{"compound": "2H-WSe2", "space_group": "P63/mmc", "system": "S_{Se}, 1 in 16", "method": "r²SCAN", "calculated largest E_g near the Fermi energy [eV]": 0.984, "calculated E_gap (HOMO-LUMO) [eV]": 0.984, "lab value": "undoped WSe2 (2H, P63/mmc): band gap 1.3 eV (time-resolved ARPES)"}
{"compound": "monoclinic AlIn3N4", "space_group": "Pm", "system": "neutral Al_{In} (site 2 of 3), 32-atom cell", "method": "PBE0@PBE", "calculated largest E_g near the Fermi energy [eV]": 2.167, "calculated E_gap (HOMO-LUMO) [eV]": 2.167}
{"compound": "4H-ZnS", "system": "Au_{Zn} (site 1 of 2), 6.25% Au", "method": "GGA-PBEsol", "calculated largest E_g near the Fermi energy [eV]": 1.564, "calculated E_gap (HOMO-LUMO) [eV]": 0.000, "lab value": "undoped ZnS (4H, P63mc): band gap 3.85 eV"}
{"compound": "trigonal Mo2TlScO8", "space_group": "P-3m1", "system": "P_{O} (1-fold site), 4.17% P", "method": "GGA-PBE", "calculated largest E_g near the Fermi energy [eV]": 1.706, "calculated E_gap (HOMO-LUMO) [eV]": 0.000}
{"compound": "GeSiO4", "space_group": "P-421m", "system": "Al substituting for Ge, 1 in 4", "method": "GGA-PBE", "calculated largest E_g near the Fermi energy [eV]": 3.668, "calculated E_gap (HOMO-LUMO) [eV]": 0.000}
{"compound": "GeCrTe3", "system": "neutral Te_{Cr} in a sheet, 30-atom cell", "method": "HSE", "calculated largest E_g near the Fermi energy [eV]": 0.909, "net μ_spin per cell [μ_B]": 14, "largest on-site spin moment [μ_B]": 3.388}
{"compound": "brucite H2MgO2", "space_group": "P-3m1", "system": "neutral V_{Mg}, 45-atom cell", "method": "r²SCAN+rVV10", "calculated largest E_g near the Fermi energy [eV]": 4.955, "calculated E_gap (HOMO-LUMO) [eV]": 0.000}
{"compound": "cubic Li3NaS2", "space_group": "Fd-3m", "method": "PBE0", "calculated largest E_g near the Fermi energy [eV]": 5.110, "calculated E_gap (HOMO-LUMO) [eV]": 5.110}